Formula & Space group & Case & Method & Remark & Result & experimental value \\
\hline
Zr2TiNb6 & Fmmm & at 3 GPa & hybrid DFT (HSE06) & - & near-Fermi-level density of states (DOS, window half-width ≈ 0.2 eV) 1.164 states/eV per atom & - \\
CsRbHCl & R3m & biaxially strained by +0.8% in the (0001) plane & hybrid DFT (HSE06) & - & unit-cell parameter a 4.664 Å; c 22.76 Å; mass per unit volume 2.960 g/cc; mean nearest-neighbor separation 3.223 Å; d$_{min}$(Rb–first shell) 3.167 Å; maximum distance from Rb to its first-shell neighbors 3.310 Å & - \\
VTaGe$_4$ & C2/m & at 5 GPa & optB88-vdW & - & atomic volume 15.7 Å³/atom & - \\
RbAgAlF$_6$ & C2 & - & DFT (r2SCAN) & without LO-TO splitting & ω$_{max}$(Γ) 618 cm⁻¹ & - \\
TaMnFeSn & F-43m & - & PET-OMat-S (machine-learned potential) & - & longitudinal wave velocity of the polycrystalline aggregate 5.597 km/s; speed of sound (shear waves, polycrystal) 3.117 km/s; θ$_D$^el 424.3 K & - \\
ScAg2GaS4 & I-4 & - & HSE12s & doubtful & electron effective mass 0.39 m_e & - \\
HfPdCuGe$_2$ & I$\bar{4}$m2 & - & DFT (LDA) & - & near-Fermi-level density of states (DOS, window half-width ≈ 0.2 eV) 0.259 states/eV per atom & - \\
RbKCsTiOF$_5$ & Imm2 & - & DFT (PBEsol) & - & formation energy from the elements -2.98 eV/atom & - \\
GaAsS4 & I-4, no. 82 & at p = 1.5 GPa & AM05 & - & calculated minimum direct energy gap 2.027 eV & - \\
γ-Ge3N4 & Fd-3m & - & DFT (r2SCAN) & - & static k value 14.8 & Ge3N4 (amorphous): static permittivity = 8 (CVD film) \\
AgAlS$_2$ & R$\bar{3}$m & - & DFT (PBEsol) & - & calculated minimum direct energy gap 2.160 eV & AgAlS2 (I-42d): band gap = 3.13 eV (single crystal, room-temperature gap) \\
ordered Mg$_{0.25}$Cd$_{0.25}$Zn$_{0.5}$Se & Amm2 & - & DFT (LDA) & - & calculated VBM–CBM gap 1.24 eV & - \\
Zr$_3$MoPd$_2$Si$_3$ & Amm2 & - & r²SCAN+D3(BJ) & - & formation energy from the elements -0.95 eV/atom & - \\
Sn$_6$SiO$_8$ & F$\bar{4}$3m & at 2.5 GPa & DFT (r2SCAN) & - & lowest optical phonon frequency at Γ (imaginary shown as negative) -76.36 cm⁻¹ & - \\
ordered Sn$_{0.6}$Si$_{0.4}$ & I4$_1$/amd & - & optB88-vdW & - & formation energy from the elements 0.18 eV/atom & - \\
Mg$_2$Sc$_2$Pd & I4/mmm & - & DFT (r2SCAN) & - & atomic volume 21.2 Å³/atom & - \\
Rb$_2$ZnCl$_4$ & I4/mmm & - & PET-MAD-S 1.6 (machine-learned potential) & - & Hill-averaged shear modulus G$_H$ 11.47 GPa; E$_{VRH}$ 29.57 GPa; elastic tensor component C$_{11}$ 41.72 GPa; elastic tensor component C$_{12}$ 9.12 GPa; elastic tensor component C$_{13}$ 16.25 GPa; elastic tensor component C$_{33}$ 44.90 GPa & - \\
CsLiCdTeSe & C222$_1$ & - & AM05 & - & atomic volume 31.4 Å³/atom & - \\
LaLuCo2Si2 & Imma & +2.4% uniaxial strain along [100] & DFT (PBEsol) & - & near-Fermi-level density of states (DOS, window half-width ≈ 0.4 eV) 0.795 states/eV per atom; energy relative to the unstrained structure 3.238 meV per atom; longitudinal stress in uniaxial tension (+) or compression (−) 2.184 GPa & - \\
Sb$_2$AlAs$_3$ & P$\bar{3}$m1 & - & DFT (LDA) & - & near-Fermi-level density of states (DOS, window half-width ≈ 0.2 eV) 0.379 states/eV per atom & - \\
ordered Mg$_{0.75}$Zn$_{0.25}$ZrBi & I4mm & - & PET-OMAD-S (machine-learned potential) & - & formation energy from the elements -0.35 eV/atom & - \\
Ba4N2HCl & R-3m & - & hybrid DFT (HSE06) & - & calculated VBM–CBM gap 1.99 eV & - \\
CsCoSe$_2$ & C2/m & - & DFT (r2SCAN) & - & atomic volume 23.8 Å³/atom & - \\
TaCo$_5$ & Cmmm & - & DFT (r2SCAN) & - & near-Fermi-level density of states (DOS, window half-width ≈ 0.2 eV) 0.623 states/eV per atom; electron spin polarization in an energy window around E$_F$ -63.33 %; largest on-site spin moment 1.747 μ_B & - \\